Calculated properties

## Pd2HfSr (No. 123)
HSE results
elastic Debye temperature: 225.8 K

## SnGeO2 (No. 99)
rVV10 results
highest zone-centre vibration of the computed cell: 513.8 cm⁻¹

## AlGa2InAs4 (No. 160), at the lattice parameters of InGa2AlP4
r²SCAN results
mean distance to the nearest neighbour: 2.386 Å
mean distance from the As site to its 4 nearest neighbours: 2.416 Å

## Zn2Mg3O5 (No. 166)
PET-OMAD-S (machine-learned potential) results
elastic constant C44: 78.22 GPa
Poisson's ratio (Hill average): 0.271
longitudinal speed of sound in a polycrystal: 7.779 km/s
transverse speed of sound in a polycrystal: 4.363 km/s
elastic Debye temperature: 682.4 K

## AlCuRu (No. 129)
HSE results
calculated band gap: 0.00 eV

## Mg7Se2Te5 (No. 160)
r²SCAN results
density: 3.634 g/cm³
mean distance to the nearest neighbour: 2.699 Å
lattice constant a: 4.464 Å
lattice constant c: 76.73 Å
mean distance from the Mg site to its 4 nearest neighbours: 2.738 Å

## TiPdNiSn (F-43m)
GGA-PBEsol results
formation energy: -0.53 eV per atom

## NbTaLa2Se8 (No. 5)
HSE results
formation energy: -1.34 eV per atom

## AlAu2Zn (No. 194)
DFT-LDA results
density of states within about 0.2 eV of the Fermi level: 0.200 states/eV per atom

## M'-type TaGdO4, -1% biaxial strain parallel to (001)
PBEsol+SOC results
calculated band gap: 3.31 eV

## PbBeSb2 (No. 122), +1% biaxial strain parallel to (100)
AM05 results
calculated band gap: 0.00 eV

## Pt2SeS (No. 69)
DFT-LDA results
volume: 19.3 Å³ per atom

## SrCaIr4Ge4 (Cmmm), +1.5% biaxial strain in the (001) plane
optB88-vdW results
density of states within about 0.2 eV of the Fermi level: 0.282 states/eV per atom
energy relative to the unstrained cell: 5.835 meV/atom
mean in-plane stress, positive in tension: 3.137 GPa

## Pb2BaI6 (No. 166)
TASK results
calculated smallest direct gap: 3.664 eV

## CuAg5 (No. 47)
GAM results
volume: 18.2 Å³ per atom

## AgCuHgSnTe4 (I-4)
PET-OMAD-S (machine-learned potential) results
elastic constant C44: 20.14 GPa
Poisson's ratio (Hill average): 0.362
longitudinal speed of sound in a polycrystal: 3.084 km/s
transverse speed of sound in a polycrystal: 1.434 km/s
elastic Debye temperature: 152.6 K

## PdTaGe (No. 187)
PET-OMat-S (machine-learned potential) results
remark: without LO-TO splitting
highest zone-center phonon frequency: 238 cm⁻¹

## Cd2GeSiSb4 (No. 82)
r²SCAN results
volume: 31.0 Å³ per atom

## Sn2Zn2CaBa (No. 164)
GGA-PBEsol results
formation energy: -0.55 eV per atom

## AgInSe2 (R-3m), +1.5% biaxial strain in the (11-20) plane
MACE-MPA-0 (machine-learned potential) results
remark: without LO-TO splitting
highest zone-center phonon frequency: 140 cm⁻¹
measured: unstrained AgInSe2 (I-42d): highest zone-centre phonon 219 cm⁻¹ (single crystal, polarised far-infrared reflectivity at room temperature)

## HgPtW (No. 129)
HISS results
density of states within about 0.2 eV of the Fermi level: 0.362 states/eV per atom

## CuNi2Co (No. 123), at the lattice parameters of CoPt2Cu
WC results
net magnetic moment: 0.78 μB per atom

## RhTi2 (No. 139)
HSE results
lowest optical phonon at the zone centre (negative if imaginary): 177.2 cm⁻¹

## SnPb5Se6 (No. 164)
r²SCAN results
volume: 29.1 Å³ per atom